{"formula": "tetragonal Rb2CaBr2I2", "sg": "I4/mmm", "xc": "HSE06+BSE", "n_BSE(589 nm)": 1.946}
{"formula": "monoclinic PbHfO3 (lead hafnate)", "sg": "Cm", "xc": "G0W0+BSE", "n_BSE(589 nm)": 2.566}
{"formula": "rhombohedral MgTe (magnesium telluride)", "sg": "R-3m", "case": "-1% uniaxial strain along [11-20]", "xc": "HSE06+BSE", "n_BSE(589 nm)": 2.633}
{"formula": "cubic Mg2HfO4", "sg": "Fd-3m", "case": "at 12 GPa", "xc": "HSE06+BSE", "n_BSE(589 nm)": 1.933}
{"formula": "CaMg2Al2N4", "sg": "Cm", "xc": "G0W0+BSE", "n_BSE(589 nm)": 2.263}
{"formula": "rhombohedral SrClBr", "sg": "R-3m", "case": "+1% biaxial strain in the (11-20) plane", "xc": "HSE06+BSE", "n_BSE(589 nm)": 1.910}
{"formula": "ZrO2", "sg": "P42/nmc", "case": "at 20 GPa", "expt.": "ZrO2 (tetragonal, P42/nmc): refractive index 2.05 (film, visible region, approximate)", "xc": "HSE06+BSE", "n_BSE(589 nm)": 2.353}
{"formula": "monoclinic LaSbO4 (lanthanum orthoantimonate)", "sg": "C2/c", "xc": "HSE06+BSE", "n_BSE(589 nm)": 2.103}
{"formula": "cubic thallium hexafluorosilicate", "sg": "Fm-3m", "expt.": "refractive index 1.546 (powder, at 589 nm, grain immersion in white light)", "xc": "HSE06+BSE", "n_BSE(589 nm)": 1.778}
{"formula": "tetragonal Na2ZnSiS4", "sg": "I-4", "case": "on the lattice of Na2ZnSiSe4", "xc": "HSE06+BSE", "n_BSE(589 nm)": 2.333}
{"formula": "RbLiZnO2", "sg": "P3m1", "case": "on the lattice of KLiZnO2", "xc": "HSE06+BSE", "n_BSE(589 nm)": 1.984}
{"formula": "tetragonal Sr2OTe", "sg": "P4/nmm", "case": "on the lattice of Ba2OTe", "xc": "G0W0+BSE", "n_BSE(589 nm)": 2.359}